Mo$_7$Al$_6$B$_{28}$ [P6/m] by r2SCAN => shear modulus 159 GPa, Young's modulus 389 GPa
ScRh$_3$Ga$_2$ [P-3m1] by r2SCAN => shear modulus 80 GPa, Young's modulus 210 GPa
MoRe$_3$C$_2$ [P-6m2] by r2SCAN => shear modulus 257 GPa, Young's modulus 633 GPa
Sr$_3$Y$_8$CuF$_{32}$ [P1] by r2SCAN => shear modulus 31 GPa, Young's modulus 81 GPa
MnReO$_5$ [P-1] by r2SCAN => shear modulus 67 GPa, Young's modulus 165 GPa
TaMoB$_2$ [P2$_1$/m] by r2SCAN => shear modulus 212 GPa, Young's modulus 517 GPa
Co$_2$IrGe$_3$As$_3$ [Pc] by r2SCAN => shear modulus 84 GPa, Young's modulus 209 GPa
FePd12Pt3 [Im-3m] by r2SCAN => shear modulus 62 GPa, Young's modulus 169 GPa
ZnP$_2$ (zinc diphosphide) [P4$_1$2$_1$2] by r2SCAN => shear modulus 47 GPa, Young's modulus 118 GPa [experiment: shear modulus = 39.3 GPa (by ultrasound, on a single crystal)]
AcZrO2N [Pc] by r2SCAN => shear modulus 90 GPa, Young's modulus 231 GPa
RbBa11Th4Au24Zn8 [P6/mmm] by r2SCAN => shear modulus 17 GPa, Young's modulus 46 GPa
Bi$_{10}$Se$_3$ [R-3m] by r²SCAN+D4 => shear modulus 12 GPa, Young's modulus 33 GPa
BaLuGaTaN$_3$ [Cmcm] by r2SCAN => shear modulus 45 GPa, Young's modulus 116 GPa
CaFe3B2 [P6/mmm] by r2SCAN => shear modulus 97 GPa, Young's modulus 236 GPa
Zr$_2$(CN$_2$)N$_2$ [P6$_3$/mmc] by r2SCAN => shear modulus 33 GPa, Young's modulus 92 GPa
CuIn$_5$S$_8$ [F-43m] by r2SCAN => shear modulus 29 GPa, Young's modulus 77 GPa
Ni2AlP [P21/c] by r2SCAN => shear modulus 77 GPa, Young's modulus 199 GPa
CsLuO$_2$ [P6$_3$/mmc] by r2SCAN => shear modulus 49 GPa, Young's modulus 125 GPa
KTlLa$_2$Se$_4$ [P2/m] by r²SCAN+rVV10 => shear modulus 22 GPa, Young's modulus 55 GPa
Ni$_3$Ga$_2$GeSi$_3$ [Cm] by r2SCAN => shear modulus 61 GPa, Young's modulus 161 GPa
LiCu$_2$PS$_4$ [Pmn2$_1$] by r2SCAN => shear modulus 15 GPa, Young's modulus 37 GPa
GdTiTaO$_6$ (gadolinium titanium tantalate) [P2$_1$/c] by r2SCAN => shear modulus 97 GPa, Young's modulus 248 GPa
BiAsS3 [P21/c] by r²SCAN+rVV10 => shear modulus 17 GPa, Young's modulus 41 GPa
WO$_3$ (tungstia) [R3c] by r2SCAN => shear modulus 28 GPa, Young's modulus 69 GPa